Calculations on C₈H₁₂O₄ in No. 2 (external pressure of 6 GPa) with LDA yield a directional harmonic mean hole mass ⟨1/m_h*⟩⁻¹ of 1.978 m_0. Calculations on CsMg₄SbBi₂ in No. 123 with GGA-PBEsol yield a lowest zone-center optical phonon frequency (negative if imaginary) of 41.86 cm⁻¹. Calculations on SnLiCl₃ in No. 1 with GGA-PBEsol yield a bulk modulus of 13 GPa. With PET-OMat-S (machine-learned potential), we obtain for Ba6Zn2HgIn3 in Immm a ΔH_f of -0.35 eV atom⁻¹. Calculations on As₂S₂Se in No. 166 with SOGGA (remark: doubtful: it includes the strain energy of another functional's geometry) yield a ΔH_f of -0.11 eV atom⁻¹. Calculations on V4ZnAlC2 in P-6m2 with OFR2 yield a density of electronic states g(E) within roughly 0.2 eV on either side of the Fermi level of 0.606 states/eV per atom. With GGA-PBEsol, we obtain for Sn₄CuAuPd₂ in No. 164 a volume of 20.0 A^3/atom. Calculations on Ti2AlN in P63/mmc (+0.8% uniaxial strain along [0001]) with PBEsol+DMFT yield a largest lasting magnetic moment of any d shell in the paramagnetic regime of 0.110 μ_B, a maximum instantaneous local moment of a d shell of 1.552 μ_B and a QP mass enhancement of 1.166. Calculations on FeCo2Pd in P4/mmm (on the lattice of FeCo2Ni) with r2SCAN-L yield a density of electronic states g(E) within roughly 0.2 eV on either side of the Fermi level of 0.738 states/eV per atom, a ⟨v_F⟩ of 3.917 10⁵ m/s, a spin polarisation near the Fermi level of -61.16 % and a largest local spin magnetic moment μ_spin of 2.706 μ_B. Calculations on IrRuMoO₆ in No. 156 ((0001) plane strained biaxially by -1.2%) with HSE yield a density of electronic states g(E) within roughly 0.2 eV on either side of the Fermi level of 0.155 states/eV per atom, a spin polarisation near the Fermi level of 9.29 % and a largest local spin magnetic moment μ_spin of 1.770 μ_B. Calculations on AlIn₂BP₄ in No. 38 with HSE (remark: doubtful: it includes the strain energy of another functional's geometry) yield a ΔH_f of -0.20 eV atom⁻¹. With HSE, we obtain for ZnGa4As4S in R3m a unit cell dimension a of 3.986 Å, a c-axis lattice parameter of 48.72 Å, a crystal density of 5.024 g/cm^3 and a nearest-neighbor distance averaged over all atoms of 2.413 Å. Calculations on Cr₂ScGe₂ in No. 139 ((001) plane strained biaxially by -1.5%) with GGA-PBEsol yield a net magnetic moment μ of 0.00 μ_B/atom. Calculations on NbInO₄ in No. 13 (uniaxial [100] strain of +1.6%, laterally clamped) with GGA-PBEsol yield an effective mass of electrons of 1.07 m_0. Calculations on BaMgO2 in P4/mmm with r2SCAN+rVV10 yield a volume of 16.6 A^3/atom. Calculations on SnZr₂S₃Se₃ in No. 156 with HSE yield a calculated minimum direct band gap of 1.729 eV. With DD-RSH-CAM, we obtain for Al₂InN₃ in No. 38 a calculated bandgap energy of 3.11 eV. Calculations on ZnPd₃Y₂Si₄ in No. 115 ((001) plane strained biaxially by -1%) with r2SCAN+D3(BJ) yield a volume of 16.7 A^3/atom. Calculations on BiInPdNi₃ in No. 187 with HSE yield a calculated bandgap energy of 0.00 eV. With SevenNet-0 (machine-learned potential), we obtain for FeV₃Ti₂ in No. 166 an elastic modulus C44 of 29.73 GPa, a Poisson's ratio ν_H in the Hill approximation of 0.410, a polycrystalline longitudinal sound velocity of 5.953 km/s, a transverse sound velocity v_t of the polycrystalline aggregate of 2.328 km/s and a Debye characteristic temperature from elastic data of 323.0 K. Calculations on hexagonal WO₃ in No. 191 ((112̄0) plane strained biaxially by +2%) with LAK (remark: doubtful) yield a directional harmonic mean hole mass ⟨1/m_h*⟩⁻¹ of 1.889 m_0. With GGA-PBEsol, we obtain for paramelaconite (Cu₄O₃) (+1.5% strain applied along the [100] axis) a density of electronic states g(E) within roughly 0.4 eV on either side of the Fermi level of 0.445 states/eV per atom, a spin polarisation near the Fermi level of 3.36 % and a largest local spin magnetic moment μ_spin of 0.288 μ_B. Experiment gives unstrained Cu4O3 (I41/amd) an ordered moment of 0.46 μB (single crystal, for Cu, single-crystal neutron diffraction). Calculations on Mg4SnSiO8 in P3m1 (+1% uniaxial strain along [1-100]) with GGA-PBEsol yield a calculated minimum direct band gap of 2.968 eV. With r2SCAN+D3(BJ), we obtain for Ta₂SiSeTe in No. 156 (+1% strain applied along the [11̄00] axis) a unit cell dimension a of 3.660 Å, a c-axis lattice parameter of 9.390 Å, a crystal density of 9.147 g/cm^3, a nearest-neighbor distance averaged over all atoms of 2.594 Å, a shortest center-to-vertex distance in the Te coordination polyhedron of 2.830 Å and a longest Te–X distance (X = first-shell neighbor) of 2.837 Å.